Simulation summary

compound; symmetry; system; measured; method; remark; result
CaPdGa2Sn; I4mm; on the lattice of CaPdGa2Ge; -; hybrid DFT (HSE06); -; DOS near EF (about ±0.2 eV) 0.249 states/eV per atom
YO2; C2/m; -; -; optB86b-vdW; doubtful: it includes the strain energy of another functional's geometry; enthalpy of formation -3.26 eV per atom
Sc3CoAl3Ge2; P-62m; +1.5% biaxial strain in the (10-10) plane; -; SevenNet-l3i5 (machine-learned potential); without LO-TO splitting; ω_max(Γ) 380 cm-1
Sc2HfNbGe2; P-4m2; on the lattice of Sc2TiNbGe2; -; hybrid DFT (HSE06); -; DOS near EF (about ±0.2 eV) 0.534 states/eV per atom
Y2FeZnC; P4/mmm; +3.6% uniaxial strain along [110]; -; PET-OMat-S (machine-learned potential); -; lowest Γ-point phonon frequency excluding acoustic modes (imaginary reported as negative) 34.36 cm-1
Ga5AlN6; P3m1; -; -; DFT (r2SCAN); -; "a 3.165 Å; c 15.51 Å; density ρ 5.671 g cm⁻³; average nearest-neighbour interatomic distance 1.931 Å"
TiWSi2C4; P3m1; -; -; hybrid DFT (HSE06); -; lowest Γ-point phonon frequency excluding acoustic modes (imaginary reported as negative) 76.43 cm-1
GeP; P-3m1; -; GeP (C2/m): volume 20.75 Å³/atom (90 K, diffraction); rev-vdW-DF2; -; volume per atom 20.4 Å^3/atom